| compound | space group | system | observed | theory | volume per atom [Å^3/atom] |
|---|---|---|---|---|---|
| GaAl3As4 | P-4m2 | - | - | DFT-PBE | 23.6 |
| HfPt6Si6 | P6/mmm | - | - | PET-OMat-S (machine-learned potential) | 15.7 |
| GeSiN2O | Cm | -3% strain applied along the [100] axis | - | DFT-PBE | 12.8 |
| 2H-lead diiodide | - | (0001) in-plane biaxial strain of +3% | unstrained PbI2 (P-3m1): volume = 41.79 Å³/atom (diffraction) | r2SCAN+rVV10 | 43.9 |